| crystal | space group | system | functional | cell volume per atom [Å^3/atom] | measured |
|---|---|---|---|---|---|
| CdInAlO4 | R3m | - | PBE+D4+U | 12 | - |
| tetragonal ordered ZnS₀.₅Se₀.₅ | No. 115 | (001) biaxial strain, ε = -2% | PBE | 22 | - |
| NaCl-type SnAs | - | - | LDA | 23 | - |
| tetragonal potassium silver fluoride (KAgF₄) | No. 140 | - | LDA | 15 | volume = 16.17 Å³/atom (diffraction) |
| aluminum nitride (AlN) | - | at a pressure of 3 GPa | MACE-MPA-0+D3(BJ) (machine-learned potential) | 10 | AlN (P63mc) at ambient pressure: volume = 10.43 Å³/atom (diffraction) |
| CsCl-type IrAl | - | at a pressure of 4 GPa | AM05 | 13 | - |
| fluorite-type PtSn2 | Fm-3m | - | PBEsol | 22 | volume = 22.19 Å³/atom (diffraction) |
| SnSiO4 | Cmmm | - | PBEsol | 10 | - |
| trigonal tungsten vanadium carbide (WVC₂) | No. 164 | - | revPBE | 10 | - |
| MoP | P-6m2 | - | WC | 14 | volume = 14.35 Å³/atom (diffraction) |
| AlB2-type ScB₂ | No. 191 | - | PBE | 10 | volume = 10.08 Å³/atom (diffraction) |
| cubic BaF₂ | - | (111) biaxial strain, ε = -3% | RPBE | 21 | unstrained BaF2 (Fm-3m): volume = 19.86 Å³/atom (diffraction) |
| rhombohedral CaGeO₃ | No. 167 | - | PBEsol | 14 | CaGeO3 (Pnma): volume = 10.32 Å³/atom (diffraction) |
| TiCd | P4/nmm | +1% biaxial strain in the (001) plane | vdW-DF-C09 | 18 | unstrained TiCd (P4/nmm): volume = 18.88 Å³/atom (diffraction) |
| defect chalcopyrite ZnGa₂Se₄ | - | - | PBEsol | 24 | - |
| zinc-blende CdTe | F-43m | +2.25% biaxial strain in the (111) plane | PBEsol | 35 | unstrained CdTe (F-43m): volume = 34.01 Å³/atom (diffraction) |